Simulation summary

[DFT (PBE)] AlIn2Ga3As6 (space group Cm): volume = 25.9 Å³ per atom
[DFT-LDA] CaGa2 (space group I41/amd): volume = 21.2 Å³ per atom
[DFT-LDA] ordered Mg0.5Zn0.5Se0.25Te0.75 (space group Fmm2), uniaxial [100] strain of -1.5%: volume = 28.2 Å³ per atom
[PET-MAD-S 1.6 (machine-learned potential)] In5GaN6 (space group P3m1), uniaxial [0001] strain of -0.5%: volume = 14.8 Å³ per atom
[DFT (PBEsol)] ordered Cd0.2Zn0.8S (space group R3m), (0001) biaxial strain, ε = -2.4%: volume = 19.6 Å³ per atom
[GFN1-xTB (tight binding)] CoNi3Si8 (space group Cmmm): volume = 14.5 Å³ per atom
[DFT-LDA] ordered Ta0.5Nb0.5Ru3 (space group P4/mmm): volume = 14.0 Å³ per atom
[MACE-MPA-0 (machine-learned potential)] rock-salt ScSe (space group Fm-3m), +1.6% uniaxial strain along [111]: volume = 20.4 Å³ per atom; vs measured: unstrained ScSe (Fm-3m): volume = 20.09 Å³/atom (diffraction)
[SevenNet-l3i5 (machine-learned potential)] Al3As2Sb (space group P3m1), uniaxial [1-100] strain of -0.75%: volume = 25.6 Å³ per atom
[PET-OMAD-S (machine-learned potential)] chlorargyrite (silver(I) chloride), (110) biaxial strain, ε = -1.5%: volume = 20.0 Å³ per atom; vs measured: unstrained AgCl (Fm-3m): volume = 21.33 Å³/atom (diffraction)
[PBE+D3(BJ)] ordered GaP0.25As0.75 (space group Cm): volume = 22.2 Å³ per atom
[revPBE] cubic Li3Bi (space group Fm-3m), -2.25% uniaxial strain along [111]: volume = 19.3 Å³ per atom
[DFT (PBE)] AuCuCl2 (space group P3m1): volume = 22.5 Å³ per atom
[DFT (PBEsol)] chromium trifluoride (space group R-3c), (0001) biaxial strain, ε = +3.6%: volume = 12.2 Å³ per atom
[PET-OMat-S (machine-learned potential)] TaSi5C6 (space group P3m1): volume = 11.1 Å³ per atom
[CHGNet 0.3.0 (machine-learned potential)] Mg3Cd (space group Pm-3m): volume = 22.0 Å³ per atom
[DFT (PBEsol)] NiCdGe8 (space group C222): volume = 18.0 Å³ per atom
[SevenNet-0 (machine-learned potential)] Pb2BiTaO6 (space group P4/mmm): volume = 15.7 Å³ per atom
[DFT (PBEsol)] ordered Hf0.5Zr0.5N (space group P-6m2), uniaxial [1-100] strain of -2.25%: volume = 11.4 Å³ per atom
[DFT-LDA] ordered InP0.8As0.2 (space group R3m): volume = 25.5 Å³ per atom
[GFN1-xTB (tight binding)] boron nitride (space group P-6m2), (0001) biaxial strain, ε = +2%: volume = 9.6 Å³ per atom; vs measured: unstrained BN (F-43m): volume = 5.91 Å³/atom (diffraction)
[r2SCAN meta-GGA] LaNiZn (space group P-62m): volume = 19.7 Å³ per atom
[PET-OMat-S (machine-learned potential)] Fe4Co3Ni (space group P4/mmm): volume = 11.5 Å³ per atom
[DFT (PBE)] Mn3CuZn4 (space group Im-3m), (111) biaxial strain, ε = -2%: volume = 13.1 Å³ per atom
[r2SCAN meta-GGA] TiNiSi4 (space group Amm2), at 2.5 GPa: volume = 13.0 Å³ per atom
[vdW-DF-cx] FeIr3 (space group Pm-3m) (remark: not the ground state): volume = 13.6 Å³ per atom
[DFT (PBE)] ReMoO5 (space group Cc): volume = 11.9 Å³ per atom
[PET-OMAD-S (machine-learned potential)] lanthanum tantalate (space group P-4m2): volume = 12.6 Å³ per atom; vs measured: LaTaO4 (Cmc21): volume = 13.72 Å³/atom (diffraction)
[DFT (PBE)] Sr2HfSnO6 (space group P4/mcc): volume = 13.8 Å³ per atom
[PBE+D3(BJ)] Al4Se3S (space group P3m1), +2.4% biaxial strain in the (0001) plane: volume = 24.6 Å³ per atom
[PET-MAD-S 1.6 (machine-learned potential)] chalcopyrite CdSnSb2, (001) biaxial strain, ε = +0.75%: volume = 35.1 Å³ per atom
[SevenNet-l3i5+D3(BJ) (machine-learned potential)] HfSn2SiO8 (space group Cmm2): volume = 11.2 Å³ per atom